{"compound": "Ni2SrF6", "space_group": "I-42m, tetragonal", "method": "r2SCAN+U", "volume per atom [Å³ per atom]": 13.5}
{"compound": "CaBiF7", "space_group": "P21/m", "method": "r2SCAN meta-GGA", "volume per atom [Å³ per atom]": 15.8}
{"compound": "MgNaSb", "space_group": "R-3m, rhombohedral", "method": "optB86b-vdW", "volume per atom [Å³ per atom]": 28.4, "expt.": "MgNaSb (P4/nmm): volume = 27.57 Å³/atom (diffraction)"}
{"compound": "Hf2OS", "space_group": "P63/mmc, hexagonal", "method": "DFT (PBE)", "volume per atom [Å³ per atom]": 14.4}
{"compound": "PdRb4Sb4", "space_group": "C2/m, monoclinic", "method": "r2SCAN+rVV10", "volume per atom [Å³ per atom]": 36.8}
{"compound": "BaTl2I4", "space_group": "Cmmm, orthorhombic", "method": "r2SCAN meta-GGA", "volume per atom [Å³ per atom]": 50.4}
{"compound": "Al3BC", "space_group": "P63/mmc, hexagonal", "method": "r2SCAN meta-GGA", "volume per atom [Å³ per atom]": 12.1}
{"compound": "CrMn4O8", "space_group": "Cm, monoclinic", "method": "r2SCAN+U", "volume per atom [Å³ per atom]": 10.5}
{"compound": "FeCsO2", "space_group": "Ima2, orthorhombic", "method": "HSE06 hybrid DFT", "volume per atom [Å³ per atom]": 18.7}
{"compound": "AgZn2InS4", "space_group": "Pc", "method": "r2SCAN+rVV10", "volume per atom [Å³ per atom]": 21.6}
{"compound": "HSBr", "space_group": "P21, monoclinic", "method": "rev-vdW-DF2", "volume per atom [Å³ per atom]": 20.8}
{"compound": "K2Cu2GeS4", "space_group": "C222", "method": "HSE06 hybrid DFT", "volume per atom [Å³ per atom]": 21.9}
{"compound": "ZnCdNI", "space_group": "Pnma, orthorhombic", "method": "r2SCAN meta-GGA", "volume per atom [Å³ per atom]": 22.9}
{"compound": "Ta2ScB2O", "space_group": "Cmmm, orthorhombic", "method": "DFT (PBE)", "volume per atom [Å³ per atom]": 11.6}
{"compound": "PdSeS", "space_group": "P21, monoclinic", "method": "optB86b-vdW", "volume per atom [Å³ per atom]": 20.5}
{"compound": "Fe2MnAs3", "space_group": "P63/mcm, hexagonal", "method": "r2SCAN meta-GGA", "volume per atom [Å³ per atom]": 15.5}